First-principles data

tetragonal La₃AuGa₂ (space group P4/mmm, No. 123) / PBEsol (remark: without LO-TO splitting) / top zone-centre optical mode: 132 1/cm
YSc2GaN (space group P4/mmm) / PBEsol (remark: without LO-TO splitting) / top zone-centre optical mode: 510 1/cm
tetragonal TiTaZrAl₅ (space group P4/mmm, No. 123) / HSE06 (remark: without LO-TO splitting) / top zone-centre optical mode: 314 1/cm
tetragonal TaNi₆Sn (space group P4/mmm, No. 123), biaxially strained by -2% in the (110) plane / r2SCAN (remark: without LO-TO splitting) / top zone-centre optical mode: 278 1/cm
cubic ZrRu₂Si (space group Fm3̄m, No. 225) / PBEsol (remark: without LO-TO splitting) / top zone-centre optical mode: 260 1/cm
L12 Ni₃Co (space group Pm3̄m, No. 221), biaxially strained by +2.4% in the (001) plane / PET-OMat-S (machine-learned potential) (remark: without LO-TO splitting) / top zone-centre optical mode: 270 1/cm
YGe2TaO8 (space group I-4m2) / MACE-MPA-0 (machine-learned potential) (remark: without LO-TO splitting) / top zone-centre optical mode: 847 1/cm
rhombohedral Fr₄ZnSb₂ (space group R3̄m, No. 166) / PBEsol (remark: without LO-TO splitting) / top zone-centre optical mode: 273 1/cm
monoclinic YScO₄ (space group Cm, No. 8), under 9 GPa / r2SCAN (remark: without LO-TO splitting) / top zone-centre optical mode: 956 1/cm
tetragonal CaRhP (space group I4₁md, No. 109) / MACE-MPA-0 (machine-learned potential) (remark: without LO-TO splitting) / top zone-centre optical mode: 299 1/cm
β-Si₃N₄ / LDA (remark: without LO-TO splitting) / top zone-centre optical mode: 1056 1/cm [experiment: highest zone-centre phonon 1047 cm⁻¹ (Raman)]
tetragonal SrHfPd₂Al (space group I4̄m2, No. 119) / HSE06 (remark: without LO-TO splitting) / top zone-centre optical mode: 266 1/cm
tetragonal ZrTiPd (space group P4/nmm, No. 129), biaxially strained by +0.8% in the (001) plane / PBEsol (remark: without LO-TO splitting) / top zone-centre optical mode: 290 1/cm
Na3N (space group Pm-3m) / LDA (remark: without LO-TO splitting) / top zone-centre optical mode: 408 1/cm
rhombohedral NbZrCN (space group R3m, No. 160) / r2SCAN (remark: without LO-TO splitting) / top zone-centre optical mode: 622 1/cm
monoclinic VP₄ (space group C2/c, No. 15), biaxially strained by -1.6% in the (100) plane / r2SCAN (remark: without LO-TO splitting) / top zone-centre optical mode: 508 1/cm
tetragonal Li₂HgSiSe₄ (space group I4̄2m, No. 121) / PBEsol (remark: without LO-TO splitting) / top zone-centre optical mode: 434 1/cm
rhombohedral In₄Te₃ (space group R3̄m, No. 166), lattice fixed to that of Bi₄Te₃ / r2SCAN (remark: without LO-TO splitting) / top zone-centre optical mode: 116 1/cm
cubic NaScRuH₆ (space group F4̄3m, No. 216) / r2SCAN (remark: without LO-TO splitting) / top zone-centre optical mode: 1942 1/cm
orthorhombic BaAsF (space group Cmcm, No. 63), biaxially strained by -1% in the (001) plane / PBEsol (remark: without LO-TO splitting) / top zone-centre optical mode: 253 1/cm
monoclinic NOCl (space group P2₁/c, No. 14), under 6 GPa / LDA (remark: without LO-TO splitting) / top zone-centre optical mode: 1855 1/cm
rhombohedral B₇P₂As₃Sb₂ (space group R3m, No. 160) / PBEsol (remark: without LO-TO splitting) / top zone-centre optical mode: 759 1/cm
rhombohedral YScSb₂ (space group R3̄m, No. 166) / PET-OMAD-S (machine-learned potential) (remark: without LO-TO splitting) / top zone-centre optical mode: 222 1/cm
monoclinic Ta₃WAs₄ (space group C2, No. 5) / PET-OMAD-S (machine-learned potential) (remark: without LO-TO splitting) / top zone-centre optical mode: 284 1/cm
Hf2TiS3Se3 (space group P3m1) / r²SCAN+D3(BJ) (remark: without LO-TO splitting) / top zone-centre optical mode: 333 1/cm
rhombohedral GeBi₂Te₄ (space group R3̄m, No. 166), ε_[0001] = -1.5%, uniaxial / optPBE-vdW (remark: without LO-TO splitting) / top zone-centre optical mode: 142 1/cm [experiment: unstrained GeBi2Te4 (R-3m): highest zone-centre phonon 159.8 cm⁻¹ (single crystal, 4 K, Raman scattering)]
monoclinic SrZnB₂O₅ (space group C2, No. 5) / r²SCAN+D4 (remark: without LO-TO splitting) / top zone-centre optical mode: 1368 1/cm
monoclinic Sc₂TaNbSe₈ (space group C2, No. 5) / PBEsol (remark: without LO-TO splitting) / top zone-centre optical mode: 275 1/cm
Ga2Al3O8 (space group C2/m), -1% biaxial strain in the (010) plane / r2SCAN (remark: without LO-TO splitting) / top zone-centre optical mode: 799 1/cm
cubic TaTiFe₄ (space group F4̄3m, No. 216) / r2SCAN (remark: doubtful; without LO-TO splitting) / top zone-centre optical mode: 415 1/cm
rhombohedral BaAlGaB₂O₇ (space group R3, No. 146), +2.4% axial strain along [112̄0] at fixed cross-section / r2SCAN (remark: without LO-TO splitting) / top zone-centre optical mode: 1281 1/cm
hexagonal ScCo₃B₂ (space group P6/mmm, No. 191) / r2SCAN (remark: without LO-TO splitting) / top zone-centre optical mode: 675 1/cm